Task: estimate the PBEsol result for Sc2GeMoO8 (I-4).
Answer: elastic stiffness constant C11 328.9 GPa, elastic stiffness constant C12 148.2 GPa, elastic stiffness constant C13 94.44 GPa, elastic stiffness constant C33 256.7 GPa and elastic stiffness constant C44 -1.65 GPa

Task: estimate the PBEsol result for HfTi5Fe4Ni2 (I4/mmm).
Answer: D(E) averaged from about 0.4 eV below to about 0.4 eV above E_F 0.940 states/eV per atom, isotropic shear modulus μ (Hill approximation) 65.97 GPa, Hill-averaged Young's modulus 177.6 GPa, max. Γ phonon freq. (computed cell) 309.2 cm-1, mixing energy relative to Hf3Fe2Ni and Ti3Fe2Ni in the P4/mmm structure 24.15 meV atom⁻¹ and ν_H 0.346

Task: estimate the HSE06 result for Zr3NbSi4 (Pm).
Answer: formation energy per atom -0.9 eV atom⁻¹

Q: What does PBEsol give for GaAlBAs3 (P3m1) (at 5 GPa) (remark: without LO-TO splitting)?
A: The maximum zone-center phonon frequency (no LO-TO splitting) is 652 cm-1.

Q: What does rVV10 give for Sn2GeSe6 (R-3)?
A: The formation energy per atom is -0.2 eV atom⁻¹.

Q: What does LDA give for ZrTiAs (I4/mmm)?
A: The D(E) averaged from about 0.2 eV below to about 0.2 eV above E_F is 0.536 states/eV per atom.

Q: What does optB88-vdW give for MnIr (Pmma)?
A: The D(E) averaged from about 0.4 eV below to about 0.4 eV above E_F is 0.794 states/eV per atom and the maximum spin magnetic moment on a single atom is 1.658 Bohr magnetons.

Q: What does HSE06 give for Sc2InGaN4 (P3m1)?
A: The calculated lowest direct band-gap energy E_dir is 2.462 eV.

Q: What does LDA give for Hf2ZrN (Immm) (fixed Hf2TiN cell)?
A: The calculated VBM–CBM gap is 0.0 eV.

Q: What does r2SCAN give for NaScO2 (I-42d)?
A: The V/N is 15 Å3/atom.
In the lab, NaScO2 (R-3m) shows a volume of 11.77 Å³/atom (diffraction).

Task: estimate the HSE06 result for PbSe2 (Pa-3).
Answer: calculated lowest direct band-gap energy E_dir 1.290 eV

Q: What does HSE06 give for SiO2 (P21/c) (+1.5% biaxial strain in the (100) plane, other dimensions held)?
A: The calculated VBM–CBM gap is 7.4 eV.
Experiment gives unstrained SiO2 (phase not stated) a band gap of 8.8 eV.